DFT results

Mg9Ge5 [R-3] by r²SCAN -> hull distance 68 meV atom⁻¹, E_coh 2.76 eV atom⁻¹, crystal density 3.45 g/cc
PrIr2B2 [Fddd] by r²SCAN -> interband contribution to ε2 at 0.5 eV 50, interband contribution to ε2 at 0.75 eV 23, interband contribution to ε2 at 1 eV 14, interband contribution to ε2 at 1.25 eV 9.6, interband contribution to ε2 at 1.5 eV 9.9, interband contribution to ε2 at 2 eV 11
Sr2Mg3Rh2 [C2/m] by r²SCAN -> formation enthalpy -0.32 eV atom⁻¹
Pt3Ga2Sb [Cmcm] by r²SCAN -> closest Pt–Ga contact distance 2.57 Å, closest Pt–Sb contact distance 2.66 Å
NiPt4Cu [P4/mmm] by r²SCAN -> formation enthalpy -0.12 eV atom⁻¹
Ba2Pt4AgSn3 [P-4m2] by r²SCAN -> closest Pt–Sn contact distance 2.67 Å, closest Pt–Ag contact distance 2.75 Å, closest Ba–Ag contact distance 3.56 Å
La4RhAu3 [Pmm2] by r²SCAN -> formation enthalpy -0.87 eV atom⁻¹
ZrSnS3 [Pnma] by r²SCAN -> r²SCAN energy gap without spin-orbit interaction 1.14 eV [expt.: band gap 1.21 eV (powder, optical measurement)]